In4NPAs2 [Pmm2] | GFN1-xTB (tight binding) | Hill shear modulus 10.83 GPa | Hill-averaged Young's modulus 30.55 GPa | Poisson's ratio (Hill) 0.410 | HV (empirical estimate) 1.636 GPa | vL (polycrystal) 3.549 km/s | polycrystalline shear wave velocity 1.387 km/s
PtSeS [P2/m] | rev-vdW-DF2 | energy relative to the composition-weighted average of PtS2 and PtSe2 in their R-3m forms 4.623 meV per atom
Ni5Si [Pmmn], (010) surface, 10.9 Å film | WC | calculated band gap 0.00 eV
DyIr2Si2 [I4/mmm], neutral iridium vacancy, 25-atom supercell, referenced to the pure elements | PBEsol | E_form 2.51 eV
hexagonal niobium diboride, magnesium at the niobium position, 1 out of 8 | PBEsol | ΔE_sub 1.32 eV
Cr4Al, (110) slab, approx. thickness: 9 Å, orientation: {310} (parent cubic basis), substitution: Mo for outermost Cr | PBEsol | electron work function 3.72 eV
Cd2Hg2Zn4Se7S [Pm] | Stillinger-Weber (force field) | atomic volume 24.9 A^3/atom
Pb3Sn2Se5 [Immm], (001) surface, 10.7 Å film | r2SCAN | CBM depth below vacuum 4.71 eV
MgZrAl [P-62m], zinc at the aluminum position (next to 2 Al, 3 Mg and 6 Zr), 1 out of 9 | HSE06 | average DOS within approximately ±0.4 eV of the Fermi level 0.441 states/eV per atom
Ti3ZnAl [Cmcm], (110) facet, t_film = 7.6 Å | PBEsol | surface energy per unit area 2.10 J/m²
Y2Pd4Ga3Ge [P-4m2], neutral palladium vacancy (site 3 of 3), 30-atom supercell, referenced to the pure elements | PET-OMat-S (machine-learned potential) | E_form 1.38 eV
Nb14WRh [Cmmm] | r2SCAN | cell parameter a 6.515 Å | lattice constant b 9.327 Å | unit cell dimension c 9.222 Å
MgPSe3 [R-3] | HSE06+D3 | atomic volume 24.2 A^3/atom [experiment: volume 23.91 Å³/atom (diffraction)]
CuIn6Sb2 [P-62m], (10-10) surface, 6.8 Å film | BEEF-vdW | average DOS within approximately ±0.2 eV of the Fermi level 0.414 states/eV per atom
KIO3 [R3c], Rb substituting for K, 1 in 6 | PBEsol | ΔE_sub -0.02 eV
Ti3Co3RuAl [C2221] | r²SCAN+rVV10 (remark: doubtful: it includes the strain energy of another functional's geometry) | E_f -0.58 eV/atom